Computed values

## Rb$_{2}$PtI$_{6}$ in #225, biaxially strained by -3% in the (001) plane
r2SCAN results
remark: without LO-TO splitting
top zone-centre optical mode: 181 cm^-1

## ordered Sn$_{0.5}$Ge$_{0.5}$Pb$_{3}$ in #111
PBEsol results
remark: without LO-TO splitting
top zone-centre optical mode: 158 cm^-1

## PdNiSi$_{2}$ in #31
SevenNet-0 (machine-learned potential) results
remark: doubtful: it relaxed to a cell whose proportions differ from the given one's by over 8%; without LO-TO splitting
top zone-centre optical mode: 372 cm^-1

## SrPbHf2O6 in P4/mmm
MACE-MPA-0 (machine-learned potential) results
remark: without LO-TO splitting
top zone-centre optical mode: 769 cm^-1

## LiPt$_{4}$Au$_{2}$Cd in #47
PBE results
remark: without LO-TO splitting
top zone-centre optical mode: 379 cm^-1

## AgPb$_{3}$ in #221
MACE-MPA-0 (machine-learned potential) results
remark: without LO-TO splitting
top zone-centre optical mode: 67 cm^-1

## ordered Ba$_{0.5}$Sr$_{0.5}$HfO$_{3}$ in #25
MACE-MPA-0 (machine-learned potential) results
remark: without LO-TO splitting
top zone-centre optical mode: 768 cm^-1

## ordered W$_{0.5}$Mo$_{0.5}$Te$_{2}$, sheet
PBE results
remark: without LO-TO splitting
top zone-centre optical mode: 276 cm^-1

## ordered CdSn$_{0.5}$Ge$_{0.5}$O$_{3}$ in #146
PBEsol results
remark: without LO-TO splitting
top zone-centre optical mode: 704 cm^-1

## YAlGa$_{2}$N$_{4}$ in #8
PET-OMAD-S (machine-learned potential) results
remark: without LO-TO splitting
top zone-centre optical mode: 678 cm^-1

## ZrCd3 in Pm-3m
AM05 results
remark: without LO-TO splitting
top zone-centre optical mode: 185 cm^-1

## Cd7Si in P4/mmm
MACE-MPA-0 (machine-learned potential) results
remark: without LO-TO splitting
top zone-centre optical mode: 119 cm^-1

## Be$_{2}$Zn$_{3}$Se$_{2}$Te$_{3}$ in #160
PET-OMAD-S (machine-learned potential) results
remark: without LO-TO splitting
top zone-centre optical mode: 533 cm^-1

## zinc-blende GaP in F-43m
PBE+D3(BJ) results
remark: without LO-TO splitting
top zone-centre optical mode: 357 cm^-1
measured: highest zone-centre phonon = 367 cm⁻¹ (zinc blende, Raman spectroscopy)

## KGaSiO4 in P63
PBEsol results
remark: without LO-TO splitting
top zone-centre optical mode: 1079 cm^-1

## ordered YSc$_{2.5}$Ga$_{0.5}$N$_{4}$ in #123, +2% biaxial (001) strain at constant perpendicular cell length
PBEsol results
remark: without LO-TO splitting
top zone-centre optical mode: 631 cm^-1